Simulation summary

r2SCAN+U gives β-Ba2TiO4 a ΔH_f of -3.30 eV/atom. In experiments on it, the formation enthalpy is -2243 kJ/mol, or -3.321 eV per atom.
r2SCAN meta-GGA predicts that ThRu2B2 [Fddd] has a Fermi velocity of 4.90 10⁵ m/s.
r2SCAN meta-GGA gives the (01-15) surface of MgWMo2N6 [R3m] (remark: may be polar) a surface energy of 2.90 J/m2.
phonons alone in r2SCAN, at 300 K gives Y4SiSe3 [R-3m] (spin-orbit: if heavy) a phonon-limited electrical resistivity at 300 K (r2SCAN, including any spin-orbit correction) of 40.60 micro-ohm cm and an electronic mean free path ℓ at T = 300 K from r²SCAN, with any spin–orbit coupling correction included of 6.9 nm.
r2SCAN meta-GGA predicts that LiCu2Ge [Fm-3m] has an rms group velocity of electrons at the Fermi energy of 11.29 10⁵ m/s, a plasma frequency along the a axis of 7.78 eV, a plasma frequency along the b axis of 7.78 eV and an ω_p,c of 7.78 eV.
r2SCAN+U gives calcite-type CrBO3 a density ρ of 4.24 g cm⁻³ and a ΔE vs. competing phases of -46 meV atom⁻¹.
GGA-PBEsol gives ZrSiSe [P4/nmm] a square-wire resistivity ρ (w = 8 nm, T = 300 K) of 69.0 micro-ohm cm.
r2SCAN+rVV10 gives Y2BiO2 [Cmce] a total magnetic moment per atom of 0.00 μB/atom.
r2SCAN meta-GGA gives Nb3Cu [Pm-3n] (remark: the magnetic order is undecided) a largest atom-resolved magnetic moment of 0.10 μ_B, a magnetization of 0.09 T, a Fermi-level spin polarization magnitude of 3 % and an energy change from FM to the most stable non-FM ordering of 1 meV per magnetic atom.
r2SCAN meta-GGA gives the (101) surface of Cs2RbKHf2Mo2N8 [Pca21] (remark: perhaps lowered by a distortion) a surface energy of 1.16 J/m2.
r2SCAN meta-GGA predicts that MoRe3Si4 [R3] has a total magnetic moment per atom of 0.00 μB/atom.
r2SCAN meta-GGA predicts that Ag3HgVO4 [P1] has a density ρ of 7.66 g cm⁻³, a ΔE vs. competing phases of -41 meV atom⁻¹ and a cohesive energy of 3.97 eV/atom.